Simulation summary

With LDA, we obtain for germanium phosphide (space group R$\bar{3}$m) (constrained to the SiP lattice) a DOS within ~0.2 eV of E$_F$ of 0.084 states/eV per atom.

With PBEsol+SOC, we obtain for Co (space group Fm-3m) a DOS within ~0.2 eV of E$_F$ of 1.156 states/eV per atom, a largest local magnetic moment (spin contribution) of 1.635 μ_B and a maximum absolute local orbital moment of 0.069 μ_B. When Co (cubic close-packed (fcc), nanocrystalline, Fm-3m) is measured, the ordered moment is 1.8 μB (film, 21.6 nm, for Co, 300 K, SQUID magnetometry).

Calculations on Rh$_2$SnU$_2$ (space group P4/mbm) ((001) biaxial strain, ε = +4.5%) with r2SCAN yield a DOS within ~0.2 eV of E$_F$ of 1.200 states/eV per atom, a spin polarisation of the electronic states near the Fermi level of 48.88 % and a largest local magnetic moment (spin contribution) of 1.799 μ_B. In the lab, unstrained Rh2SnU2 (P4/mbm) shows an ordered moment of 0.5 μB (single crystal, for U, single-crystal neutron diffraction).

With HSE06, we obtain for Au$_2$BiInPt (space group P3m1) a DOS within ~0.2 eV of E$_F$ of 0.297 states/eV per atom.

With r2SCAN, we obtain for Se$_6$Sn$_2$Ta (space group C2/m) a DOS within ~0.2 eV of E$_F$ of 0.194 states/eV per atom.

Calculations on AgGaIrZn (space group F$\bar{4}$3m) with SCAN+rVV10 yield a DOS within ~0.2 eV of E$_F$ of 0.339 states/eV per atom and an average Fermi velocity of 8.861 10⁵ m/s.

With PBEsol+SOC, we obtain for Co$_2$GeMn (space group Fm$\bar{3}$m) ((001) biaxial strain, ε = +1.5%) a DOS within ~0.2 eV of E$_F$ of 0.320 states/eV per atom, a largest local magnetic moment (spin contribution) of 3.008 μ_B and a maximum absolute local orbital moment of 0.029 μ_B. Experiment gives unstrained Co2GeMn (L21, Fm-3m) an ordered moment of 3.6 μB (for Mn).

Calculations on LaNiSb (space group P6$_3$/mmc) with PBEsol yield a DOS within ~0.2 eV of E$_F$ of 0.511 states/eV per atom.

Calculations on AuSn (space group P4/mmm) with PBEsol yield a DOS within ~0.2 eV of E$_F$ of 0.430 states/eV per atom and an average Fermi velocity of 12.03 10⁵ m/s.

Calculations on As$_2$CFe$_6$ (space group P$\bar{3}$1m) (at 10 GPa) with PBEsol yield a DOS within ~0.2 eV of E$_F$ of 0.950 states/eV per atom, a spin polarisation of the electronic states near the Fermi level of -12.24 % and a largest local magnetic moment (spin contribution) of 1.403 μ_B.

With HSE06, we obtain for AuGe$_4$ (space group Ccce) ((010) biaxial strain, ε = +1.2%) a DOS within ~0.2 eV of E$_F$ of 0.337 states/eV per atom, a strain energy E$_s$ of 2.036 meV/atom and a direction-averaged in-plane stress σ$_{ip}$ (positive for tension) of 1.153 GPa.

Calculations on Nb$_3$Pt$_2$W$_3$ (space group Pmm2) with r2SCAN yield a DOS within ~0.2 eV of E$_F$ of 1.116 states/eV per atom, a G$_{Hill}$ of 103.3 GPa, a Hill-averaged Young's modulus of 273.9 GPa, a ν$_{VRH}$ of 0.325, an isotropic aggregate V$_P$ of 5.087 km s⁻¹ and a shear sound speed (polycrystalline) of 2.588 km s⁻¹.

With mTASK, we obtain for N$_5$Ti$_2$V$_3$ (space group P$\bar{6}$m2) a DOS within ~0.2 eV of E$_F$ of 0.067 states/eV per atom, a spin polarisation of the electronic states near the Fermi level of 29.12 % and a largest local magnetic moment (spin contribution) of 0.751 μ_B.

Calculations on Cd2Zn3Ga3 (space group R32) (+1% biaxial strain in the (0001) plane) with HSE06 (remark: doubtful) yield a DOS within ~0.2 eV of E$_F$ of 0.251 states/eV per atom.

Calculations on WCoRu3 (space group Cm) (+1% uniaxial strain along [001]) with MS1 yield a DOS within ~0.2 eV of E$_F$ of 0.914 states/eV per atom.

With LDA, we obtain for V4TiC5 (space group R-3m) a DOS within ~0.2 eV of E$_F$ of 0.434 states/eV per atom.

Calculations on In$_2$S$_3$Sb$_2$Te$_3$ (space group P2/m) (shear strain of +1.2% between the [100] and [010] directions) with r2SCAN+D3(BJ) yield a DOS within ~0.2 eV of E$_F$ of 0.217 states/eV per atom, a strain energy E$_s$ of 0.342 meV/atom and a τ of 0.336 GPa.

Calculations on F$_5$Hf$_2$O (space group Immm) with PBEsol yield a DOS within ~0.2 eV of E$_F$ of 0.382 states/eV per atom.

With MS-PBEl, we obtain for Mo3CrAl2C2 (space group P3m1) a DOS within ~0.2 eV of E$_F$ of 0.564 states/eV per atom.

With TM, we obtain for AgGe$_2$SnTe$_4$ (space group P2/m) (+0.75% [010] uniaxial strain) a DOS within ~0.2 eV of E$_F$ of 0.455 states/eV per atom.

Calculations on HfMgTi2Sb2 (space group I4mm) (on the lattice of HfMgTi2Bi2) with mTASK (remark: doubtful: the average over energy may be far from the value at the Fermi level itself, and can even change the other way) yield a DOS within ~0.2 eV of E$_F$ of 0.661 states/eV per atom.

With TM, we obtain for AuSbSn (space group C2) (remark: doubtful: it relaxed to a cell whose proportions differ from the given one's by over 8%) a DOS within ~0.2 eV of E$_F$ of 0.345 states/eV per atom.

With OFR2, we obtain for La$_2$Ni$_3$Sb$_4$Zn (space group P$\bar{4}$m2) (-1% [110] uniaxial strain) (remark: doubtful: the average over energy may be far from the value at the Fermi level itself, and can even change the other way) a DOS within ~0.2 eV of E$_F$ of 0.389 states/eV per atom.

Calculations on AlFe$_5$ (space group C2/m) (magnetic ordering: ferromagnetic) with LDA yield a DOS within ~0.2 eV of E$_F$ of 0.903 states/eV per atom, a spin polarisation of the electronic states near the Fermi level of 27.68 % and a largest local magnetic moment (spin contribution) of 2.026 μ_B.